DFT results

| Compound | Space group | Case | Functional | Remark | Result | experiment |
|---|---|---|---|---|---|---|
| SnSi11 | C222 | -0.8% biaxial strain in the (001) plane | PBEsol | - | density of states within about 0.4 eV of the Fermi level 0.363 states/eV per atom; mean in-plane stress, positive in tension -1.900 GPa | - |
| BiGaPt₂Mn₂ | R3m | opposite spins on successive (101̄0) layers | PBEsol | - | density of states within about 0.4 eV of the Fermi level 0.548 states/eV per atom; largest spin moment on one atom 4.112 μB; energy relative to the ferromagnetic start 25.49 meV per Mn atom | - |
| Zr2Mo5CrN8 | P2/m | at 9 GPa | PBEsol | - | density of states within about 0.4 eV of the Fermi level 0.434 states/eV per atom | - |
| Ti5Ga4 | P63/mcm | - | PBEsol | - | density of states within about 0.4 eV of the Fermi level 1.042 states/eV per atom | - |
| Cu₉CeMg₂ | P6₃/mmc | (112̄0) biaxial strain, ε∥ = -3%, ε⊥ = 0 | LDA | - | density of states within about 0.4 eV of the Fermi level 0.799 states/eV per atom; energy relative to the unstrained cell 24.74 meV/atom; mean in-plane stress, positive in tension -10.53 GPa | - |
| VNb₃O₈ | Cmmm | - | r2SCAN | not the ground state | density of states within about 0.4 eV of the Fermi level 0.286 states/eV per atom; spin polarisation near the Fermi level 59.35 %; largest spin moment on one atom 1.775 μB | - |
| beta-Fe₂PO₅ | I4₁/amd | under uniaxial strain of +0.8% in the [001] direction | PBEsol | - | density of states within about 0.4 eV of the Fermi level 0.515 states/eV per atom; largest spin moment on one atom 3.545 μB; energy relative to the unstrained cell 0.250 meV/atom; uniaxial stress, positive in tension 1.090 GPa | unstrained Fe2PO5 (Pnma): ordered moment = 4.22 μB (for Fe, the larger of two iron sites, at 12.1 K) |
| InAl₃N₂As₂ | P3m1 | P3m1 site ordering, fraction of unlike pairs = 33% | PBE | - | density of states within about 0.4 eV of the Fermi level 0.098 states/eV per atom; energy relative to the P3m1 order with 22% unlike pairs 0.000 meV/atom | - |
| VTiO₄ | Pmmm | -1.5% (001) biaxial strain | r2SCAN | - | density of states within about 0.4 eV of the Fermi level 0.302 states/eV per atom; spin polarisation near the Fermi level 99.43 %; largest spin moment on one atom 1.115 μB | - |
| PbCa | P4/mmm | - | PBEsol | - | density of states within about 0.4 eV of the Fermi level 0.419 states/eV per atom | - |
| Mo₂WN₃ | P3̄m1 | - | PBE | - | density of states within about 0.4 eV of the Fermi level 0.471 states/eV per atom | - |
| titanium(III) orthophosphate | Cmcm | -0.5% (010) biaxial strain | r2SCAN | doubtful | density of states within about 0.4 eV of the Fermi level 0.205 states/eV per atom | - |